r2SCAN+rVV10 gives rhombohedral europium zirconium antimonide EuZrSb2 [R-3m] a net magnetic moment μ of 0.00 μ_B/atom.
r2SCAN meta-GGA predicts that orthorhombic LaFe2Al intermetallic [Pmma] has a net magnetic moment μ of 0.00 μ_B/atom.
r2SCAN meta-GGA predicts that tetragonal MnCuAl intermetallic [P4/nmm] has a net magnetic moment μ of 0.00 μ_B/atom.
r2SCAN meta-GGA gives CrSnS2 [C2/m] a net magnetic moment μ of 0.00 μ_B/atom.
r2SCAN+U+rVV10 gives triclinic potassium manganese indium chloride K2MnInCl6 [P-1] a net magnetic moment μ of 0.00 μ_B/atom.
r2SCAN meta-GGA gives hexagonal titanium copper silicide TiCuSi [P-62m] a net magnetic moment μ of 0.00 μ_B/atom.
r2SCAN meta-GGA gives tetragonal potassium barium yttrium fluoride K2BaYF8 [I-4m2] a net magnetic moment μ of 0.08 μ_B/atom.
r2SCAN+U gives Ba3Fe2Ga2Al2O12 [P21] a net magnetic moment μ of 0.00 μ_B/atom.
r2SCAN meta-GGA gives trigonal hafnium manganese antimonide HfMnSb2 [P-3m1] a net magnetic moment μ of 1.07 μ_B/atom.
r2SCAN meta-GGA gives rhombohedral BaPdGaAl intermetallic [R3m] a net magnetic moment μ of 0.16 μ_B/atom.
r2SCAN meta-GGA gives CaMg14Ti [Pm] a net magnetic moment μ of 0.00 μ_B/atom.
r2SCAN meta-GGA predicts that Ag5F7 [P-1] has a net magnetic moment μ of 0.00 μ_B/atom.
r2SCAN meta-GGA predicts that tetragonal Ti2VRu3 intermetallic [P4/mmm] has a net magnetic moment μ of 0.00 μ_B/atom.
r2SCAN meta-GGA gives CoFeRhS4 [P4122] a net magnetic moment μ of 0.29 μ_B/atom.
r2SCAN meta-GGA gives tetragonal tantalum manganese germanide Ta4MnGe [P4/mcc] a net magnetic moment μ of 0.00 μ_B/atom.
r2SCAN meta-GGA gives rhombohedral cesium sodium plutonium oxide Cs2NaPu3O12 [R-3m] a net magnetic moment μ of 0.06 μ_B/atom.
r2SCAN+U gives monoclinic radium cobalt fluoride RaCoF6 [C2/m] a net magnetic moment μ of 0.00 μ_B/atom.
r2SCAN meta-GGA predicts that MnCoRhGa [F-43m] has a net magnetic moment μ of 0.00 μ_B/atom. In the lab, MnCoRhGa (alloy, Fm-3m) shows a saturation moment per atom of 0.8475 μB (5 K, SQUID magnetometry).
r2SCAN meta-GGA gives Sc3Cu [Immm] a net magnetic moment μ of 0.00 μ_B/atom.
r2SCAN+U predicts that Ru-1212 (Ru-1212) [P4/mbm] has a net magnetic moment μ of 0.00 μ_B/atom.
r2SCAN+U predicts that LiCrSi2O6 pyroxene [P21/c] has a net magnetic moment μ of 0.00 μ_B/atom.
r2SCAN meta-GGA predicts that rhombohedral copper zinc chromium selenide Cu3ZnCr8Se16 [R3m] has a net magnetic moment μ of 0.77 μ_B/atom.
r2SCAN+U predicts that trigonal thallium silver plutonium bromide TlAgPuBr6 [P-31c] has a net magnetic moment μ of 0.44 μ_B/atom.
r2SCAN meta-GGA gives monoclinic yttrium scandium oxide YSc3O [P21/c] a net magnetic moment μ of 0.00 μ_B/atom.
r2SCAN meta-GGA gives Fe2NbAl [P4/mmm] a net magnetic moment μ of 0.00 μ_B/atom.
r2SCAN meta-GGA gives orthorhombic Eu2SiN3 [Cmce] a net magnetic moment μ of 2.17 μ_B/atom.
r2SCAN meta-GGA gives Y6InAl2 [Immm] a net magnetic moment μ of 0.00 μ_B/atom.
r2SCAN meta-GGA gives orthorhombic rhodium nickel germanide Rh2NiGe [Fmmm] a net magnetic moment μ of 0.32 μ_B/atom. In the lab, Rh2NiGe (Fm-3m) shows a saturation moment per atom of 0.1425 μB (4.2 K, magnetization).
r2SCAN+rVV10 predicts that CsMnBi [P4/nmm] has a net magnetic moment μ of 0.00 μ_B/atom.
r2SCAN meta-GGA predicts that orthorhombic potassium strontium hexanitrocuprate(II) [Fmmm] has a net magnetic moment μ of 0.00 μ_B/atom.
r2SCAN meta-GGA predicts that MgMn2Au8 [C2/m] has a net magnetic moment μ of 0.00 μ_B/atom.
r2SCAN meta-GGA gives tetragonal calcium iron nickel phosphide Ca2FeNi3P4 [P-4m2] a net magnetic moment μ of 0.00 μ_B/atom.